Calculated properties

2H-tantalum(IV) sulfide, tin substitutional on tantalum, substituted fraction x = 1/8 by SevenNet-l3i5 (machine-learned potential) (remark: doubtful: it includes the strain energy of another functional's geometry) => substitutional energy 3.48 eV
monoclinic Sr2CaIn2As4 in C2/m, (010) face, film thickness 8.5 Å by mTASK => E_vac − E_VBM 3.42 eV
orthorhombic Zn2AlNO2 in Cmc21, (100) face, film thickness 4.7 Å by r2SCAN+D3(BJ)-ATM => calculated smallest direct gap 2.511 eV
tetragonal La2Ir4GeAs3 in P-4m2 by TASK => electronic density of states near the Fermi level (within about 0.4 eV) 0.473 states/eV per atom
rhombohedral InGaZnO4 (IGZO) in R3m, iron substitutional on gallium, substituted fraction x = 1/7 by r2SCAN0 => calculated largest eigenvalue gap in the neighborhood of the Fermi level 4.075 eV, calculated HOMO-LUMO gap 4.075 eV, total magnetization of the cell 5 μ_B, largest atomic spin magnetic moment 4.154 μ_B [lab value: undoped InGaZnO4 (R-3m): band gap 3.27 eV (powder, optical gap)]
orthorhombic Co2Ni2InSnSb2 in Pmm2 by SevenNet-0 (machine-learned potential) => mean atomic volume 17.3 Å³/atom
IrSn in P-3m1, Sb substituting for Ir, 1 in 18 by r²SCAN => a 4.054 Å, lattice constant c 5.571 Å, mean distance between the dopant and its 8 nearest neighbours 2.880 Å, ΔV/V (per-atom volumes) 2.124 %
tetragonal RuPt2Ni2Al5 in P4mm, tin substitutional on aluminum (site 2 of 5), 20% Sn-doped by AM05 => electronic density of states near the Fermi level (within about 0.4 eV) 0.411 states/eV per atom
Zr5AgIn4 in P4/mmm, (110) surface, 8.8 Å film by vdW-DF3-opt1 => electronic density of states near the Fermi level (within about 0.2 eV) 1.107 states/eV per atom
orthorhombic Nb3AlC in Cmcm, neutral niobium monovacancy (15-fold site), 30-site supercell, all Δμ = 0 relative to the elemental phases by PET-OMAD-S (machine-learned potential) => defect formation enthalpy ΔH_f 3.68 eV
monoclinic TlNi3O6 in C2/m by r²SCAN => Debye temperature derived from elastic moduli 315.5 K
tetragonal VNbO4 in I41/a, (001) face, film thickness 10.1 Å by HSE06 => largest atomic spin magnetic moment 1.653 μ_B
cubic TaCoCuAl in F-43m, (110) face, film thickness 8.4 Å by PBEsol => calculated band gap 0.00 eV
cubic VMo in Fd-3m by r2SCAN+D3(BJ)-ATM => electronic density of states near the Fermi level (within about 0.2 eV) 0.825 states/eV per atom, ⟨v_F⟩ 5.410 10⁵ m/s
fergusonite lutetium niobate in C2/c, lanthanum substitutional on lutetium, substituted fraction x = 1/4 by PBEsol => substitutional energy 0.28 eV
monoclinic Au3Ag2In2 in C2/m, (001) face, film thickness 13.2 Å by PET-MAD-S 1.6 (machine-learned potential) => surface energy γ 0.81 J/m²
orthorhombic CoNiSi in Pnma, palladium substitutional on silicon, substituted fraction x = 1/8 by HSE12 => electronic density of states near the Fermi level (within about 0.4 eV) 0.241 states/eV per atom, near-E_F spin polarization -3.49 %, total magnetization of the cell 13.13 μ_B, largest atomic spin magnetic moment 1.758 μ_B
tetragonal ordered LaIr2Sb0.5As1.5 in P-4m2, neutral antimony-on-arsenic antisite (5-fold site), 30-atom host supercell by r²SCAN => electronic density of states near the Fermi level (within about 0.4 eV) 0.487 states/eV per atom
monoclinic La3In2Ga2 in C2/m by r²SCAN => mean atomic volume 28.9 Å³/atom
rhombohedral AlN (aluminum nitride) in R3m, phosphorus substitutional on nitrogen (site 2 of 5), substituted fraction x = 1/35 by SCAN (remark: doubtful: it includes the strain energy of another functional's geometry) => substitutional energy 4.52 eV
monoclinic CdSn5Te6 in C2/m, neutral tin monovacancy (site 2 of 3), 36-atom host supercell by r²SCAN => average outward breathing displacement of the defect's nearest neighbours 0.037 Å, maximum change in position of a host atom 0.123 Å
cubic LiScTl2F6 in Fm-3m by LDA => calculated largest eigenvalue gap in the neighborhood of the Fermi level 4.180 eV, calculated HOMO-LUMO gap 4.180 eV
tetragonal Rh4CuZnGa2 in P4/mmm, lead substitutional on gallium (site 2 of 2), substituted fraction x = 1/8 by PBEsol => electronic density of states near the Fermi level (within about 0.4 eV) 0.613 states/eV per atom
monoclinic TaW3S7Se in Pm, phosphorus substitutional on sulfur (site 5 of 7), substituted fraction x = 1/28 by HSE06+D3(BJ) (remark: doubtful: it includes the strain energy of another functional's geometry) => substitutional energy 2.23 eV